First-principles data

compound & space group & system & experiment & functional & remark & result \\
\hline
monoclinic Co4ZrSrGe4 & C2/m, #12 & under biaxial strain of +2.25% in the (010) plane & - & SevenNet-l3i5 (machine-learned potential) & - & volume 16 Å3/atom \\
tetragonal K2PdCl4 (potassium tetrachloropalladate(II)) & P4/mmm, #123 & under biaxial strain of +1.2% in the (100) plane & - & r2SCAN meta-GGA & - & CBM effective mass 1.09 m_e \\
zinc-blende InAs & F-43m & +1% uniaxial strain along [111] & unstrained InAs (F-43m): volume = 27.79 Å³/atom (diffraction) & DFT (PBE) & - & volume 30 Å3/atom \\
NiPt3Si4 & Pm & - & - & MACE-MPA-0 (machine-learned potential) & - & volume 14 Å3/atom \\
tetragonal SnFe2V & I4/mmm, #139 & under biaxial strain of +1% in the (100) plane & - & DFT (PBE) & - & N(E) within ~0.4 eV of E_F 0.774 states/eV per atom; maximum local spin moment 1.504 Bohr magnetons; E(ε) − E(0) 2.340 meV/atom; half-trace of the in-plane stress tensor (compression negative) 2.823 GPa \\
rhombohedral ordered In0.4Al0.6Sb & R3m, #160 & - & - & RPBE & - & volume 34 Å3/atom \\
fcc platinum & - & - & - & r2SCAN meta-GGA & - & total DOS at the Fermi energy 1.926 states/eV per atom; ⟨v_F⟩ 4.076 10⁵ m/s \\
AgBF4 & Cmcm & - & - & DFT (PBE) & - & low-frequency dielectric constant 6 \\
orthorhombic Ru2Ba2N3F3 & Fmm2, #42 & +0.8% strain applied along the [100] axis & - & DFT (PBE) & - & longest Ru–neighbour distance in the first coordination sphere 1.860 Å; ⟨ε_⊥⟩ -0.355 % \\
WSeTe & - & sheet, -0.5% biaxial strain in its plane & - & DFT-LDA & doubtful & ionisation energy 5.5 eV \\
tetragonal bilayer strontium ruthenate & - & -0.75% strain applied along the [110] axis & - & SevenNet-l3i5 (machine-learned potential) & - & E(ε) − E(0) 0.288 meV/atom; σ_uniaxial (tensile > 0) -0.919 GPa \\
rhombohedral MnZnSSe & R3m, #160 & - & - & DFT (PBEsol) & not the ground state & volume 17 Å3/atom \\
TaS2 (tantalum disulfide) & - & sheet, biaxial strain ε_∥ = -2% & - & PET-OMat-S (machine-learned potential) & - & E(ε) − E(0) 12.52 meV/atom; average in-plane stress σ_2D (+ tensile, − compressive) -3.458 N/m \\
Zn2Ta2O7 & Fd-3m & - & - & revPBE & - & CBM effective mass 0.31 m_e \\
rhombohedral ordered In0.8Al0.2N & R3m, #160 & - & - & SevenNet-l3i5 (machine-learned potential) & - & volume 15 Å3/atom \\
tetragonal CuNa3O3 & P42/mnm, #136 & under biaxial strain of -1.5% in the (110) plane & - & DFT (PBEsol) & doubtful & orientationally averaged effective hole mass (harmonic average) 7.779 m_e \\
orthorhombic VNbTiN3 & Imm2, #44 & -1.5% strain applied along the [100] axis & - & DFT (PBE) & - & N(E) within ~0.2 eV of E_F 0.537 states/eV per atom; near-E_F spin polarization 10.63 %; maximum local spin moment 0.679 Bohr magnetons; E(ε) − E(0) 2.689 meV/atom; σ_uniaxial (tensile > 0) -5.812 GPa \\
monoclinic SeS2 (selenium disulfide) & C2, #5 & under biaxial strain of +1% in the (010) plane & - & GW (G0W0@PBE) & - & calculated direct band gap 2.247 eV \\
Al3P2As & P3m1 & - & - & DFT (PBE) & - & volume 22 Å3/atom \\
21R-SiC & R3m & -0.5% uniaxial strain along [0001] & - & MACE-MPA-0 (machine-learned potential) & - & E(ε) − E(0) 0.434 meV/atom; σ_uniaxial (tensile > 0) -2.650 GPa \\
monoclinic AlSc2N3 & C2/m, #12 & - & - & PET-MAD-S 1.6 (machine-learned potential) & - & frequency of the lowest Γ-point optical mode (negative values denote imaginary frequencies) 114.2 cm⁻¹ \\
ZrS2 & P-3m1 & - & density = 3.81 g/cm³, a = 3.68, c = 5.85 Å (CdI2 type) & PBE+D3(BJ) & - & mass density 3.946 g/cm³; mean nearest-neighbor separation 2.557 Å; a 3.634 Å; lattice parameter c 5.716 Å; mean distance between the sulfur site and the 3 closest atoms 2.557 Å \\
trigonal ordered VPtS0.5Se3.5 & P3m1, #156 & - & - & r²SCAN+rVV10 & - & N(E) within ~0.4 eV of E_F 0.485 states/eV per atom; near-E_F spin polarization 69.03 %; maximum local spin moment 1.628 Bohr magnetons \\
orthorhombic TaPb2BiO6 & Pmm2, #25 & - & - & DFT (PBEsol) & - & CBM effective mass 0.54 m_e \\